Compound, Space group, Case, Theory, Remark, Result, measured
scheelite-type calcium selenate, -, lithium at an interstitial site, HSE06 hybrid DFT, further charges may be stable, charge-state transition level (+/0) referenced to the VBM 4.55 eV; charge-state transition level (+/0) under the CBM 1.23 eV, -
zincblende indium arsenide(110) surface, -, "InAs termination above InAs, from the bulk band edges", r2SCAN+rVV10, -, electron affinity χ 4.95 eV, "electron affinity = 4.9 eV (single crystal, (110) face, photoelectric threshold minus gap)"
BaPd(SO4)2, C2/m, "Cl on O's site, site 4i at 0.36 0 0.03", DD-RSH-CAM, -, charge-state transition level (+/−) referenced to the VBM 4.36 eV; charge-state transition level (+/−) under the CBM 2.34 eV, -
PuSn3, Pm-3m, "(110) surface, ending in half a plane of PuSn over 2 Sn", r2SCAN meta-GGA, -, WF 3.58 eV, -
AgIn₅Se₈, P-42m, "terbium-for-silver substitution, in the growth that favours it most", r2SCAN+rVV10 with HSE06 band edges, further charges may be stable, defect formation energy of the +2 charge state for EF at the valence band edge -0.22 eV; defect formation energy of the +1 charge state for EF at the valence band edge 0.90 eV; defect formation energy of the 0 charge state for EF at the valence band edge 2.06 eV, -
BaVS3, Cc, "(010) surface, ending in S over Ba", r2SCAN meta-GGA, -, mean of the two principal surface stresses (tension positive) 0.3 N/m, -
diamond cubic silicon, -, silicon self-interstitial paired with aluminum at a substitutional site, HSE06 hybrid DFT, Al_Si–Si_i(+2) has rearranged away from the named sites; Al_Si–Si_i(+1) has rearranged away from the named sites, charge-state transition level (2+/+) referenced to the VBM 0.21 eV; charge-state transition level (2+/+) under the CBM 0.94 eV, -
La₆Mg₂₃C(100) surface, Fm-3m, La₄Mg₃C termination above 4 Mg, r2SCAN meta-GGA, -, WF 2.95 eV, -
Rb₃Ti₃P₇S₂₅, P6₃, "neutral rubidium-site vacancy, Rb-rich", r2SCAN+rVV10, -, defect formation energy 4.58 eV, -
Magnéli phase V₆O₁₁(103) surface, -, 2 O termination above 2 O and 2 O, r2SCAN meta-GGA, -, mean of the two principal surface stresses (tension positive) 1.7 N/m, -
MgIr₃Ga₂(103) surface, P4/mmm, MgIr₃Ga₂ termination above MgIr₃Ga₂, r2SCAN meta-GGA, -, mean of the two principal surface stresses (tension positive) 3.8 N/m, -
Ca₅V₃O₁₂(O₂), P6₃/m, "(10-10) face, Ca termination above O", r2SCAN meta-GGA, -, WF 4.97 eV, -
Cs2NaErCl6, Fm-3m, Na on Cs's site, r2SCAN+rVV10 with HSE06 band edges, 4f levels left out, charge-state transition level (0/−) referenced to the VBM 6.57 eV; charge-state transition level (0/−) under the CBM 0.14 eV, -
MgCdSi₂P₄, I-4, "neutral silicon-site vacancy, site 2b at 0 0 0.5, Si-rich", r2SCAN meta-GGA, ends as P on Si's site beside a vacancy of P, defect formation energy 2.94 eV, -
polar orthorhombic hafnium oxide, Pca2₁, oxygen-site vacancy paired with a strontium-for-hafnium substitution, HSE06 hybrid DFT, the host may rearrange around Sr_Hf–v_O(+2), metastable charge-state transition level (2+/+) referenced to the VBM 0.68 eV; metastable charge-state transition level (2+/+) under the CBM 5.40 eV, -
KCuNpS₃(010) surface, Cmcm, "K termination above 2 S, from the bulk band edges", r2SCAN meta-GGA, -, electron affinity χ 2.15 eV, -
NbSe2, P63/mmc, layer: kind 2 of 2, HSE06 hybrid DFT, -, calculated electronic band gap of a single layer 0.80 eV, -
Mg₃ZnSe₄, P-43m, iron-for-magnesium substitution, r2SCAN+rVV10 with HSE06 band edges, -, emission linewidth at 300 K for electron capture by the +1 charge state 0.31 eV, -
calcium nitride fluoride, Fd-3m, "calcium-site vacancy, in the growth that favours it most", r2SCAN with HSE06 band edges, -, formation energy ΔEf with the Fermi level at the center of the bandgap 3.02 eV, -
ScₓBi₁₋ₓVO₄ (x = 0.25), I4₁/amd, randomly substituted solid solution, r2SCAN meta-GGA, -, mixing energy 12.8 meV per atom; regular-solution interaction parameter 0.411 eV per shared site; theoretical density 5.73 g cm⁻³; relative volume of mixing ΔV_mix/V_Vegard 0.2 %, -
double perovskite strontium yttrium ruthenate(010) surface, -, "O termination above O and Sr, from the bulk band edges", r2SCAN meta-GGA, -, electron affinity χ 4.45 eV, -
GaNb₄Se₈, F-43m, -, r2SCAN meta-GGA, -, atomic volume 22.2 Å³ per atom, volume = 21.76 Å³/atom (diffraction)
Mg₃Se₂S, Cc, "nitrogen-for-sulfur substitution, in the growth that favours it most", r2SCAN+rVV10 with HSE06 band edges, further charges may be stable, defect formation energy of the +2 charge state for EF at the valence band edge 2.18 eV; defect formation energy of the +1 charge state for EF at the valence band edge 2.42 eV; defect formation energy of the 0 charge state for EF at the valence band edge 2.02 eV; defect formation energy of the -1 charge state for EF at the valence band edge 3.24 eV, -
Ba3Si2B6O16, P-1, "F on O's site, site 2i at 0.2 0.32 0.99", r2SCAN with HSE06 band edges, -, charge-state transition level (+/−) referenced to the VBM 4.72 eV; charge-state transition level (+/−) under the CBM 2.65 eV, -
MgZn₃S₄, P-43m, lithium-for-magnesium substitution, r2SCAN with HSE06 band edges, -, ZPL (e⁻ capture at q = 0) 2.99 eV; Franck–Condon shift for electron capture at charge 0 0.56 eV; mean phonon energy ħω for electron capture at q = 0 30 meV; lower bound on the Huang–Rhys factor S for electron capture in charge state 0 18.8; classical electron capture barrier for charge state 0 2.64 eV; luminescence band maximum for radiative capture of an electron by the defect with charge 0 2.43 eV, -